DFT results

According to DFT (LDA), a two-dimensional crystal of ordered Zr1.5Ti0.5Te2P has a work function φ of 5.27 eV. At the TPSS level, rhombohedral TaNbCN (R3m) shows an average DOS within approximately ±0.4 eV of the Fermi level of 0.299 states/eV per atom. At the r²SCAN+D3(BJ) level, an O_Cl center (site 2 of 4) in triclinic SbI3Cl8 (P-1) (1 in 24) shows a cell parameter a of 7.010 angstrom, a length of lattice vector b of 7.021 angstrom, a length of lattice vector c of 7.754 angstrom, a mean distance between the dopant and the closest atom of 1.829 angstrom and a lattice volume change on a per-atom basis of -1.557 %. According to DFT-PBEsol, cubic ordered Cd0.75Hg0.25Te (P-43m) has a me* of 0.03 m_0. At the DFT (LDA) level, orthorhombic VTaO4 (Pmn21) (remark: doubtful) shows an E_form of -2.96 eV/atom. According to HSEsol, the (1 1 0) surface of herzenbergite (stannous sulfide) (9.5 Å film) has a calculated smallest direct gap of 1.445 eV. Measurements on bulk SnS (alpha-SnS, orthorhombic Pnma) find a smallest direct gap of 1.3 eV (single crystal, 300 K, spectroscopic ellipsometry). At the DFT-PBEsol level, orthorhombic ordered Ta0.5Nb0.5As0.5P0.5 (Imm2) shows an E_form of -0.86 eV/atom. According to DFT-PBEsol, the (11-20) surface of hexagonal WSiC2 (P63mc) (4.6 Å film) has a work function φ of 4.68 eV. According to PW91+U, an In_Cu center (5-fold site) in orthorhombic YBa2Cu3O7 (Pmmm) (16.7% In) has an average DOS within approximately ±0.4 eV of the Fermi level of 0.201 states/eV per atom. According to DFT-HSE06, the (1 1 0) surface of C-type lutetium disilicate (5.3 Å film) has a conduction band minimum below the vacuum level of 2.42 eV. At the DFT-PBE level, the (0 1 0) surface of orthorhombic TiTaSi4 (Amm2) (3.6 Å film) shows a surface energy γ of 1.97 J/m2. According to DFT (LDA), the (111) surface of Co (Fm-3m) (12.0 Å film) has a net magnetic moment μ of 1.59 μ_B/atom. At the DFT-PBE level, the (0 1 0) surface of orthorhombic Ti2CN (Pmmn) (4.2 Å film) (remark: doubtful: it includes the strain energy of another functional's geometry) shows a surface energy γ of 1.51 J/m2. At the PET-OMAD-S (machine-learned potential) level, the (11-20) surface of gamma-molybdenum monocarbide (P-6m2) (7.3 Å film) shows a surface energy γ of 3.60 J/m2. According to rSCAN, Mg3AsP (Cmme) has an E_form of -0.63 eV/atom. At the PBE+D3 level, the (010) surface of Li2ZnGeO4 (C2/m) (7.3 Å film) shows a conduction band minimum below the vacuum level of 3.41 eV. At the PET-MAD-S 1.6 (machine-learned potential) level, C40 niobium disilicide (P6222) shows a cell volume per atom of 14.5 Å^3/atom. When it is measured, the volume is 14.60 Å³/atom (diffraction). According to DFT-PBEsol, the (1 0 0) surface of MnP-type nickel monogermanide (10.6 Å film) has a surface energy γ of 2.02 J/m2. According to DFT-PBEsol, monoclinic ordered Si2Ge0.5Sn0.5C (Pm) has an average DOS within approximately ±0.4 eV of the Fermi level of 0.196 states/eV per atom. At the AM05 level, the (001) surface of TiAu2 (I4/mmm) (12.7 Å film) shows a calculated VBM–CBM gap of 0.00 eV. According to PET-MAD-S 1.6 (machine-learned potential), trigonal In2AlP2Sb (P-3m1) has a second-order elastic constant C44 of 29.20 GPa, a Hill-averaged Poisson ratio of 0.340, a speed of sound (longitudinal, polycrystalline) of 4.287 km/s, a polycrystalline shear wave velocity of 2.112 km/s and a Debye temperature from elastic constants of 254.2 K. At the DFT-PBE level, W substituting for Mo in NbMoS2Se2 (P3m1) (1 in 4) (remark: doubtful) shows an average DOS within approximately ±0.4 eV of the Fermi level of 0.378 states/eV per atom. At the HSE06@PBE level, a neutral Hf-on-Zr antisite in a sheet of HfZrSnSe6 (36-atom cell) (remark: doubtful) shows a calculated widest gap in the density of states around EF of 0.917 eV. According to DFT-PBE, a film, in (110) orientation, of titanium(III) nitride (about 8 Å thick, with Zr for the outermost Ti) has a mean nearest-neighbour distance of 2.104 angstrom, a thickness t measured between outermost atomic centres of 6.282 angstrom and a nearest-neighbor distance between a substituted site and the rest of the film of 2.133 angstrom. According to DFT (LDA), a V_In (q = 0) center (site 3 of 4) in monoclinic In4Ga3As7 (Cm) (42-atom cell, from the pure elements) (remark: doubtful: it includes the strain energy of another functional's geometry) has a ΔEf of 3.14 eV. At the DFT-r2SCAN level, the (11-20) surface of trigonal GaAl2P2As (P3m1) (5.9 Å film) shows an IP of 5.71 eV. At the DFT-PBE level, the (0001) surface of hexagonal WSn2 (P6222) (7.5 Å film) shows a mean nearest-neighbour distance of 2.827 angstrom, a slab thickness d between the centres of the outermost atoms of 5.366 angstrom and a shortest interatomic contact of 2.706 angstrom. According to DFT-PBEsol, the (0 1 0) surface of monoclinic Li2MnO2F (Cc) (13.1 Å film) has a conduction band minimum below the vacuum level of 3.76 eV. At the DFT-PBE level, an O_i (q = 0) center in tetragonal MoAl2 (P4/mmm) (36-atom cell, Al-rich) shows a ΔEf of -2.96 eV. According to revTPSS, orthorhombic SrCaGe (Pnma) (remark: doubtful: it includes the strain energy of another functional's geometry) has an E_form of -0.67 eV/atom. According to DFT (LDA), a S_Br center in hexagonal RbSn2AsBr2 (P-6m2) (1 in 8) (remark: doubtful) has a net spin magnetic moment per cell of 0.002 μ_B and a largest atomic spin magnetic moment of 0.000 μ_B. According to DFT-PBE, the (1 0 0) surface of tetragonal BiSi2NbO8 (I-4m2) (3.4 Å film) has a calculated smallest direct gap of 1.268 eV.